{"formula": "Heusler Ni2HfAl", "sg": "Fm-3m", "xc": "r2SCAN+rVV10", "ΔEf [eV atom⁻¹]": -0.63, "measured": "formation enthalpy = -232.8 kJ/mol (high-temperature direct synthesis calorimetry)"}
{"formula": "LuNiC2", "sg": "Amm2", "xc": "revPBE", "ΔEf [eV atom⁻¹]": -0.27}
{"formula": "hexagonal lanthanum oxysulphide", "xc": "vdW-DF-cx", "ΔEf [eV atom⁻¹]": -3.28, "measured": "formation enthalpy = -1724 kJ/mol (powder, average of compiled experimental values)"}
{"formula": "cubic thorium(IV) oxide", "case": "structure from r2SCAN relaxation", "xc": "RPA", "ΔEf [eV atom⁻¹]": -4.03, "measured": "formation enthalpy = -293 kcal/mol (fluorite, 298 K)"}
{"formula": "cubic perovskite barium zirconium oxide", "xc": "rVV10", "ΔEf [eV atom⁻¹]": -3.53, "measured": "formation enthalpy = -1779.5 kJ/mol, or -3.6886 eV/atom (298 K)"}
{"formula": "α-cobaltous iodide", "sg": "P-3m1", "xc": "optB88-vdW", "ΔEf [eV atom⁻¹]": -0.04, "measured": "formation enthalpy = -88.7 kJ/mol, or -0.306 eV/atom (298 K)"}
{"formula": "CuSO4·5H2O", "sg": "P-1", "xc": "BLYP", "ΔEf [eV atom⁻¹]": -0.97, "measured": "formation enthalpy = -2279.7 kJ/mol for CuSO4(H2O)5 (chalcanthite, 298 K)"}
{"formula": "tetragonal barium metatitanate", "sg": "P4mm", "xc": "optB88-vdW", "ΔEf [eV atom⁻¹]": -3.44, "measured": "formation enthalpy = -1660 kJ/mol, or -3.441 eV/atom (298 K, Barin's thermochemical tables)"}
{"formula": "disodium metasilicate", "sg": "Cmc2_1", "xc": "PET-MAD (a learned potential that was trained on r2SCAN), at its own relaxed structure and not DFT's", "ΔEf [eV atom⁻¹]": -2.56, "measured": "formation enthalpy = -372.06 kcal/mol (298 K, crystalline, from the elements)"}
{"formula": "Bi2I4O13", "sg": "P212121", "xc": "DFT-PBE", "ΔEf [eV atom⁻¹]": -0.57}
{"formula": "spinel disilver tungstate", "xc": "HSE06+D3", "remark": "D3 may have made this false", "ΔEf [eV atom⁻¹]": -1.19, "measured": "Ag2WO4 (phase not stated): formation enthalpy = -221.2 kcal/mol (298 K)"}
{"formula": "CsCl-type IrLu", "xc": "revPBE+D3", "ΔEf [eV atom⁻¹]": -0.89, "measured": "formation enthalpy = -171 kJ/mol (298 K, high temperature calorimetry)"}